Simulation summary

Crystal	Space group	System	measured	Method	Remark	Result
antiperovskite Lu3AlC	Pm-3m	-	-	r2SCAN	-	formation energy -0.60 eV/atom
lead diselenide (PbSe2)	I4/mcm, No. 140	-	-	PBEsol	-	average volume per atom 26.2 Å³ per atom
Mn2 Nb5 Ta5	Pmma, No. 51	2 + 2 superlattice	-	SevenNet-l3i5 (machine-learned potential)	-	bulk modulus 187 GPa
post-perovskite calcium iridate	-	-	volume 11.31 Å³/atom (293 K, diffraction)	SevenNet-l3i5 (machine-learned potential)	-	average volume per atom 11.7 Å³ per atom
Y2AuZn	Pmma	-	-	MACE-MPA-0 (machine-learned potential)	-	average volume per atom 23.3 Å³ per atom
Ti3V3MoFe	R-3	2 + 2 superlattice	-	r2SCAN	-	density of states within about 0.4 eV of the Fermi energy 1.132 states/eV per atom
Co2CuPtNi2Si6	Pm	1 + 1 superlattice	-	r2SCAN	-	crystal density 6.941 g/cm3; mean nearest-neighbour (NN) spacing 2.295 Å; unit cell dimension a 6.535 Å; unit-cell edge length b 3.744 Å; lattice constant c 6.845 Å; β angle of the conventional unit cell 108.9 deg
Hf1 Se1 Te3 Ti1	Pm, No. 6	-	-	LDA	-	density of states within about 0.4 eV of the Fermi energy 0.433 states/eV per atom
YZnAsO	P4/nmm	-	-	TASK	-	onset energy of strong light absorption (abs. coeff. 10/μm) 3.388 eV; spectral reflectance at 589 nm 24.73 %; real part of the complex refractive index at 589 nm 2.978; imaginary part of the refractive index at 589 nm 0.000; real part of the complex refractive index at 193 nm 1.301; imaginary part of the refractive index at 193 nm 2.233
Ru2 Ta1 Ti1	Pccm, No. 49	2 + 2 superlattice	-	PET-MAD-S 1.6 (machine-learned potential)	-	average volume per atom 15.4 Å³ per atom
ScNi	Pm-3m	-	-	r2SCAN	-	calculated band gap 0.00 eV
Ga2 Mn2 Se5	-	nanosheet	-	HSE06	not the ground state; doubtful	E_vac − E_CBM 3.89 eV